Computed values

Task: estimate the hybrid DFT (HSE06) result for Rh3Cu in P-6m2.
Answer: average DOS within approximately ±0.4 eV of the Fermi level 1.042 states/eV per atom

Task: estimate the DFT (r2SCAN) result for the (100) surface plane of Fe2Co2Ni in I4mm, No. 107 (3.7 Å thin film).
Answer: net spin moment 2.2 μB/atom

Task: estimate the B3LYP result for AuCoO2 in R-3m, No. 166.
Answer: computed largest Eg near the Fermi energy 1.733 eV and computed occupied-unoccupied gap 1.733 eV

Q: What does vdW-DF give for ZnGa2Se4 in Fd-3m, No. 227?
A: The formation enthalpy is -0.5 eV atom⁻¹.

Task: estimate the PET-OMAD-S (machine-learned potential) result for Ti3CuPt2 in P4/mmm, No. 123.
Answer: elastic tensor component C44 89.09 GPa, νH 0.325, longitudinal wave velocity of the polycrystalline aggregate 4.744 km/s, polycrystalline transverse sound velocity 2.417 km/s and Debye temperature from elastic constants 330.1 K

Q: What does PET-OMat-S (machine-learned potential) give for In5PAs3Sb in Imm2?
A: The formation enthalpy is -0.2 eV atom⁻¹.

Task: estimate the HSE06+D3(BJ) result for Al2Te2ClI in Cm, No. 8.
Answer: computed largest Eg near the Fermi energy 2.623 eV and computed occupied-unoccupied gap 2.623 eV

Task: estimate the r2SCAN+D3(BJ) result for the (010) surface plane of TiRu3P2 in Pmc2_1, No. 26 (6.8 Å thin film).
Answer: workfunction 3.9 eV

Q: What does hybrid DFT (HSE06) give for SrAuAs in P-6m2?
A: The average DOS within approximately ±0.2 eV of the Fermi level is 0.025 states/eV per atom.

Task: estimate the DFT (r2SCAN) result for a neutral gallium vacancy (site 5 of 8) in a sheet of Ga4Te2SeS (32-atom supercell).
Answer: thickness t measured between outermost atomic centres 5.461 angstrom, mean radial displacement of the defect's first coordination shell (positive outward) -0.245 angstrom and max. displacement of host atoms 1.285 angstrom

Q: What does DFT (r2SCAN) give for LaTiPt2Zn in I-4m2?
A: The cell volume per atom is 20 Å3/atom.

Task: estimate the DFT (r2SCAN) result for the (100) surface plane of CoPd3 in I4/mmm, No. 139 (3.8 Å thin film).
Answer: average DOS within approximately ±0.2 eV of the Fermi level 1.040 states/eV per atom, near-EF spin polarization -67.51 % and maximum local spin moment 2.364 μB

Q: What does DFT (r2SCAN) give for Ir2CoPtGe4Si4 in P2/m, No. 10?
A: The average DOS within approximately ±0.4 eV of the Fermi level is 0.282 states/eV per atom and the energy of mixing ΔE_mix (reference states: IrPtGe2Si2 and IrCoGe2Si2, both in space group R-3m) is 4.369 meV/atom.

Task: estimate the DFT (r2SCAN) result for the (010) surface plane of Ca2AlGeAs in P2_1/m, No. 11 (12.7 Å thin film).
Answer: specific surface energy 0.9 J m⁻²

Task: estimate the DFT (PBEsol) result for the (11-20) surface plane of CsCdTlCl6 in P312, No. 149 (13.6 Å thin film).
Answer: specific surface energy 0.1 J m⁻²

Task: estimate the TM result for a sheet of Hf3Zr2S2Se8 in Cm (2 layers).
Answer: EA 5.1 eV

Q: What does DFT (PBEsol) give for Ni2CuAl in Pmmm, No. 47?
A: The formation enthalpy is -0.4 eV atom⁻¹.
As measured, Ni2CuAl (alloy, Pm-3m) has a formation enthalpy of -155.6 kJ/mol (high-temperature direct reaction calorimetry).

Q: What does DFT (r2SCAN) give for Sc5GeTe4 in I4/m, No. 87?
A: The formation enthalpy is -1.3 eV atom⁻¹.

Task: estimate the GAM result for the (010) surface plane of CoPt3Ni2 in Cmmm, No. 65 (11.4 Å thin film).
Answer: net spin moment 0.8 μB/atom

Q: What does SCAN+rVV10 give for a neutral tellurium vacancy (3-fold site) in Cr4AlTe8 in F-43m, No. 216 (26-atom supercell)?
A: The average DOS within approximately ±0.4 eV of the Fermi level is 0.225 states/eV per atom, the near-EF spin polarization is 74.30 %, the total spin magnetic moment of the cell is 24 μB and the maximum local spin moment is 3.578 μB.

Task: estimate the DFT (PBEsol) result for the (11-20) surface plane of TiSiC2 in P3m1, No. 156 (4.9 Å thin film).
Answer: EA 3.9 eV

Task: estimate the r2SCAN+SOC result for the (010) surface plane of Pt2B in Fddd, No. 70 (8.6 Å thin film) (remark: doubtful: it includes the strain energy of another functional's geometry).
Answer: specific surface energy 1.6 J m⁻²

Q: What does r2SCAN+rVV10 give for a sheet of MoVSeTe3 in C2/m (3 layers) (remark: doubtful)?
A: The workfunction is 5.4 eV.

Task: estimate the DFT (PBEsol) result for the (001) surface plane of Sr2SnS3 in C2/c, No. 15 (11.9 Å thin film).
Answer: E_vac − E_VBM 3.6 eV

Task: estimate the r2SCAN+D3(BJ) result for a chlorine-on-sulfur substitution (site 1 of 8) in HfZr2SnS8 in P3m1, No. 156 (substituted fraction x = 1/24).
Answer: unit-cell edge length a 3.667 angstrom, c 23.52 angstrom, average distance from the dopant site to its 3 nearest neighbors 2.745 angstrom and volume change per atom 0.583 %

Task: estimate the r2SCAN+D3(BJ) result for the (100) surface plane of Cd2STe in Pmn2_1, No. 31 (6.5 Å thin film).
Answer: specific surface energy 0.5 J m⁻²

Task: estimate the DFT (PBEsol) result for a neutral tantalum-on-molybdenum antisite defect (next to 8 Mo) in Ta3Mo5 in Im-3m, No. 229 (32-atom supercell).
Answer: average DOS within approximately ±0.4 eV of the Fermi level 0.577 states/eV per atom

Q: What does HISS give for Mg4Pt2Ag5Pd in Cm, No. 8?
A: The computed VBM–CBM gap is 0.0 eV.

Q: What does DFT (r2SCAN) give for the (001) surface plane of NiHfAs2 in Pnma, No. 62 (13.0 Å thin film)?
A: The average DOS within approximately ±0.2 eV of the Fermi level is 0.542 states/eV per atom.

Task: estimate the DFT (r2SCAN) result for a neutral copper vacancy in Mo3Ir2Cu3 in R32, No. 155 (32-atom supercell).
Answer: mean radial displacement of the defect's first coordination shell (positive outward) -0.029 angstrom and max. displacement of host atoms 0.199 angstrom

Task: estimate the DFT (r2SCAN) result for the (100) surface plane of CaRu2GeAs in I4mm, No. 107 (8.4 Å thin film).
Answer: average DOS within approximately ±0.2 eV of the Fermi level 0.692 states/eV per atom

Task: estimate the hybrid DFT (HSE06) result for the (110) surface of ScPtGaAl in Cmc21 (11.5 Å film).
Answer: average DOS within approximately ±0.2 eV of the Fermi level 0.397 states/eV per atom